Q: What does MGGAC give for Pb$_{4}$Si$_{7}$C in P3m1, no. 156?
A: The calculated energy band gap is 0.00 eV.

Task: estimate the DD-RSH-CAM result for BaReF$_{6}$ in R$\bar{3}$m, no. 166.
Answer: magnetization M 0.38 μ_B/atom

Task: estimate the PBE0 result for GeTeF6 in R-3 (at 10 GPa).
Answer: calculated smallest valence-to-conduction band gap at the same k-point 4.179 eV

Q: What does r2SCAN meta-GGA give for Cu2Te2Se in C2/m (on the lattice of Ag2Te2Se)?
A: The density of states N(E) averaged over approximately E$_{F}$ ± 0.2 eV is 0.690 states/eV per atom.

Q: What does LAK give for ordered Ba$_{0.5}$Sr$_{0.5}$HgSb in P$\bar{3}$m1, no. 164?
A: The density of states N(E) averaged over approximately E$_{F}$ ± 0.2 eV is 0.311 states/eV per atom.

Task: estimate the DFT (PBEsol) result for Zr3Bi2P in Cmcm.
Answer: Θ$_{D}$ (elastic) 316.5 K

Task: estimate the HSE06 hybrid DFT result for Sc$_{4}$IrAg$_{2}$Zn in R$\bar{3}$m, no. 166.
Answer: density of states N(E) averaged over approximately E$_{F}$ ± 0.2 eV 0.543 states/eV per atom

Task: estimate the HSEsol result for MgTaCo2 in Fm-3m.
Answer: magnetization M 0.29 μ_B/atom

Task: estimate the rVV10 result for C$_{6}$H$_{18}$Cr$_{2}$N$_{12}$ in R$\bar{3}$, no. 148 (at 1 GPa).
Answer: largest single-site spin moment (m$_{max}$) 2.654 μB

Task: estimate the DFT (PBEsol) result for ScCo3B2 in P6/mmm (+0.75% shear strain between [11-20] and [0001]).
Answer: density of states N(E) averaged over approximately E$_{F}$ ± 0.2 eV 0.520 states/eV per atom, strain energy per atom 0.280 meV per atom and shear component of the stress tensor 1.206 GPa

Task: estimate the HSE06+D3 result for selenium (Se) in R$\bar{3}$, no. 148 (at 1.5 GPa).
Answer: calculated smallest valence-to-conduction band gap at the same k-point 2.275 eV
Experimentally, Se (P3221) at ambient pressure has a smallest direct gap of 1.95 eV (at an unstated temperature).

Q: What does HSEsol give for Fe$_{3}$Pd in Pmmn, no. 59?
A: The magnetization M is 2.41 μ_B/atom.

Task: estimate the DFT (PBEsol) result for CoCuAuNi$_{2}$ in P4mm, no. 99 (-1.6% biaxial strain in the (001) plane).
Answer: density of states N(E) averaged over approximately E$_{F}$ ± 0.2 eV 0.994 states/eV per atom, spin polarisation of the electronic states near the Fermi level -54.65 %, largest single-site spin moment (m$_{max}$) 1.779 μB, strain energy per atom 3.025 meV per atom and avg. in-plane stress (+ = tension) -2.539 GPa

Task: estimate the r2SCAN meta-GGA result for Ga$_{2}$Al$_{2}$BAs$_{5}$ in P1, no. 1 (P1 order with 53% unlike pairs).
Answer: ΔE$_{f}$ -0.36 eV/atom

Q: What does r2SCAN meta-GGA give for Ba$_{5}$V$_{5}$O$_{14}$ in P$\bar{3}$m1, no. 164 (at 8 GPa)?
A: The volume change is -6.338 %.

Task: estimate the DFT (PBEsol) result for Na$_{3}$CaYS$_{4}$ in P$\bar{4}$3m, no. 215.
Answer: hole effective mass m$_{h}$* harmonically averaged over directions 1.366 m_0, Hill-averaged shear modulus G$_{H}$ 11.74 GPa, VRH Young's modulus 32.23 GPa, C11 58.36 GPa and C12 34.30 GPa